DFT results

## sphalerite (zinc(II) sulfide), -2% uniaxial strain along [111]
TASK results
calculated energy band gap: 3.83 eV
lab value: unstrained ZnS (zinc blende, F-43m): band gap 3.7 eV

## monoclinic TiWNi4 in C2/m
r2SCAN results
calculated energy band gap: 0.00 eV

## rhombohedral Ga5P2As3 in R3m, on the lattice of In5P2As3
HSE03 results
calculated energy band gap: 0.00 eV
lab value: unstrained GaAs0.6P0.4 (alloy, F-43m): band gap 1.91 eV (300 K)

## NaH6TeO6F in R3, -0.8% uniaxial strain along [0001]
HSE06@PBE results
calculated energy band gap: 5.49 eV

## orthorhombic GaAlAsBi in Pmm2
PBEsol0 results
remark: doubtful: the k-mesh, or the interpolation on it, may be too coarse
calculated energy band gap: 0.59 eV

## tetragonal strontium zirconium oxide in I4/mcm
PBE0@PBE results
calculated energy band gap: 6.24 eV

## tetragonal Ca2MgPbGe2 in P-4m2, +2.4% biaxial strain in the (110) plane
r2SCAN results
calculated energy band gap: 0.00 eV

## cubic Mg3ZnO4 in Pm-3m, +0.8% biaxial strain in the (001) plane
HSE06@PBE results
calculated energy band gap: 3.91 eV

## monoclinic In5GaPAs5 in Cm
PBE results
calculated energy band gap: 0.00 eV

## In2AlPAs2 in Cm, at 1.5 GPa
PBE results
calculated energy band gap: 0.93 eV

## Cu2InGaTe4 in I-4, +1.5% uniaxial strain along [001]
PBE0 results
calculated energy band gap: 1.71 eV
lab value: Cu2InGaTe4 (alloy, I-42d): band gap 1.27 eV (film, optical absorption)

## monoclinic hafnium zirconate in P2_1/c
PBE0@PBE results
calculated energy band gap: 6.44 eV

## Pb2TiHfO6 in I4mm
HSE06 results
calculated energy band gap: 3.47 eV

## monoclinic In2AlAs3 in Cc
RPBE results
calculated energy band gap: 0.49 eV

## monoclinic Hf2TaC3 in C2/m, C2/m order with 44% unlike pairs
r2SCAN results
calculated energy band gap: 0.00 eV

## rhombohedral InGaSSe in R3m
HSE06@PBE results
calculated energy band gap: 1.56 eV

## tetragonal GdRu2Ge2 in I4/mmm, on the lattice of GdRu2Si2
PBEsol results
calculated energy band gap: 0.00 eV

## CuPt-ordered Ga2PAs in R3m, +2.25% biaxial strain in the (0001) plane, other dimensions held
HSE06@PBE results
calculated energy band gap: 1.08 eV
lab value: unstrained Ga2PAs (alloy, F-43m): band gap 2.0 eV (300 K)

## orthorhombic WTiO4 in Cmmm
r2SCAN+D3(BJ)-ATM results
calculated energy band gap: 0.00 eV

## monoclinic Ge5SiN8 in Pm, +1.5% uniaxial strain along [010]
HSE06@PBE results
calculated energy band gap: 3.59 eV

## C15 TaV2, +1% uniaxial strain along [001]
PBEsol results
calculated energy band gap: 0.00 eV
lab value: unstrained TaV2 (C-15, Fd-3m): band gap 0 eV (a metal, no gap)

## orthorhombic HfTi2Ni3Sn3 in Imm2, +0.8% uniaxial strain along [001]
vdW-DF2 results
calculated energy band gap: 0.47 eV

## CuTe2Cl, free-standing 2D crystal, +1.2% biaxial strain in its plane
HSE06+D3(BJ) results
calculated energy band gap: 1.94 eV

## HfTi3O8 in Cmmm
optB88-vdW results
calculated energy band gap: 1.93 eV